crystal	space group	case	method	remark	result	lab value
VTe3	Cmcm, No. 63	-	SG4	-	mean density of states in a window of roughly ±0.2 eV centred on EF 0.520 states/eV per atom	-
AgCo2Si4	R-3m, No. 166	-	GGA-PBEsol	-	mean density of states in a window of roughly ±0.2 eV centred on EF 0.388 states/eV per atom; GH 50.92 GPa; polycrystalline Young's modulus (Hill) 136.0 GPa; elastic constant C11 222.1 GPa; elastic constant C12 111.6 GPa; elastic constant C13 65.51 GPa	-
Ni3Hf4	P6/mmm, No. 191	on the lattice of Ta4Ni3	r²SCAN+rVV10	-	mean density of states in a window of roughly ±0.2 eV centred on EF 0.597 states/eV per atom	-
AgTi	R-3m, No. 166	-	r²SCAN-L	-	mean density of states in a window of roughly ±0.2 eV centred on EF 1.397 states/eV per atom; Fermi velocity averaged over the Fermi surface 3.033 10⁵ m/s; ΔE (vs. P4/mmm phase) 45.34 meV/atom	-
Co3Mo3Nb	P-6m2, No. 187	-0.75% uniaxial strain along [11-20]	r²SCAN	-	mean density of states in a window of roughly ±0.2 eV centred on EF 0.902 states/eV per atom; energy relative to the unstrained structure 0.727 meV/atom; uniaxial stress (tension positive) -2.569 GPa	-
Sn2Co3S2	R-3m, No. 166	-0.5% biaxial strain in the (10-10) plane	GGA-PBEsol	-	mean density of states in a window of roughly ±0.2 eV centred on EF 0.530 states/eV per atom; electron spin polarization in an energy window around EF 26.47 %; maximum local spin moment 0.323 μB; energy relative to the unstrained structure 0.603 meV/atom; mean in-plane stress (negative in compression) -1.185 GPa	unstrained Sn2Co3S2 (rhombohedral shandite, R-3m): ordered moment = 0.3 μB (for Co, earlier transport measurements as cited)
CoLaBa2O6	Fm-3m, No. 225	+2% biaxial strain in the (001) plane, other dimensions held	vdW-DF2	-	mean density of states in a window of roughly ±0.2 eV centred on EF 0.583 states/eV per atom; electron spin polarization in an energy window around EF -99.54 %; maximum local spin moment 1.288 μB	-
CuMgBa	P4/nmm, No. 129	-	HSE	-	mean density of states in a window of roughly ±0.2 eV centred on EF 0.615 states/eV per atom	-
CrAl4	I4/m	-	GGA-PBEsol	-	mean density of states in a window of roughly ±0.2 eV centred on EF 0.465 states/eV per atom; electron spin polarization in an energy window around EF -14.82 %; maximum local spin moment 0.441 μB	-
CdV5C2	Immm, No. 71	-	r²SCAN+rVV10	-	mean density of states in a window of roughly ±0.2 eV centred on EF 0.513 states/eV per atom	-
MoTa2Se4Te2	P3m1, No. 156	+4.5% biaxial strain in the (0001) plane	DFT-LDA	-	mean density of states in a window of roughly ±0.2 eV centred on EF 0.671 states/eV per atom	-
Ni2Nb	Immm, No. 71	+3.6% shear strain between [001] and [100]	GGA-PBEsol	-	mean density of states in a window of roughly ±0.2 eV centred on EF 0.729 states/eV per atom; Fermi velocity averaged over the Fermi surface 3.965 10⁵ m/s; energy relative to the unstrained structure 2.646 meV/atom; stress in shear 1.782 GPa	-
Ti2Rh2ZnGa	C2/m	-	SCAN+rVV10	-	mean density of states in a window of roughly ±0.2 eV centred on EF 0.526 states/eV per atom	-
La2Pt4InSi3	P-4m2	+2% biaxial strain in the (001) plane	rSCAN	-	mean density of states in a window of roughly ±0.2 eV centred on EF 0.481 states/eV per atom	-
Cr3C2	P4/mbm	+1.5% biaxial strain in the (110) plane	OFR2	-	mean density of states in a window of roughly ±0.2 eV centred on EF 0.950 states/eV per atom; energy relative to the unstrained structure 6.063 meV/atom; mean in-plane stress (negative in compression) 7.873 GPa	-
Au3Y4Sb	I4/mmm, No. 139	-	BEEF-vdW	-	mean density of states in a window of roughly ±0.2 eV centred on EF 0.934 states/eV per atom	-
In3Cu4Ag	P3m1, No. 156	-	r²SCAN	doubtful	mean density of states in a window of roughly ±0.2 eV centred on EF 0.315 states/eV per atom	-
CoMoWTi	Imm2, No. 44	-	SCAN+rVV10	-	mean density of states in a window of roughly ±0.2 eV centred on EF 0.742 states/eV per atom; Fermi velocity averaged over the Fermi surface 4.164 10⁵ m/s; electron spin polarization in an energy window around EF 21.07 %; maximum local spin moment 1.520 μB	-
Ni2VSi	P21/m, No. 11	at 10 GPa	WC	-	mean density of states in a window of roughly ±0.2 eV centred on EF 0.677 states/eV per atom	-
TiPtGe	P4/nmm	+0.75% biaxial strain in the (001) plane	DFT-LDA	-	mean density of states in a window of roughly ±0.2 eV centred on EF 0.331 states/eV per atom	-
GaCe	Cmcm, No. 63	-2% biaxial strain in the (001) plane	GGA-PBEsol	doubtful	mean density of states in a window of roughly ±0.2 eV centred on EF 3.622 states/eV per atom	-
manganese aluminum boride MAB phase	Cmmm, No. 65	-1.2% biaxial strain in the (001) plane	HSE	doubtful: the run may have ended in a false, metastable or unconverged electronic or spin state	mean density of states in a window of roughly ±0.2 eV centred on EF 0.101 states/eV per atom; electron spin polarization in an energy window around EF 99.57 %; maximum local spin moment 0.617 μB; energy relative to the unstrained structure 5.126 meV/atom; mean in-plane stress (negative in compression) -7.950 GPa	unstrained Mn2AlB2 (Cmmm): ordered moment = 0.71 μB (for Mn, 1.6 K, neutron powder diffraction)
Ni2AuIn2	P3m1	at 16 GPa	GGA-PBEsol	-	mean density of states in a window of roughly ±0.2 eV centred on EF 0.465 states/eV per atom	-
Au5Ba2Sb2P	P-4m2, No. 115	-	vdW-DF3-opt2	doubtful	mean density of states in a window of roughly ±0.2 eV centred on EF 0.267 states/eV per atom	-